DFT results

1. TaNb3As2P2 in Pmm2, -1.2% biaxial strain in the (001) plane: DFT-PBEsol computed band gap 0.00 eV
2. ordered Sn₀.₅Ge₀.₅Te in C2/m, R3̄m-ordered: DFT-HSE06 computed band gap 0.49 eV
3. perovskite BaZrS₃, (010)-plane biaxial strain: -3%: HSE06@PBE computed band gap 1.88 eV; vs measured: unstrained BaZrS3 (Pnma): band gap = 1.88 eV (powder, diffuse reflectance)
4. PbSiGe₂ in P3m1, (112̄0)-plane biaxial strain: -3%: DFT-PBEsol computed band gap 0.00 eV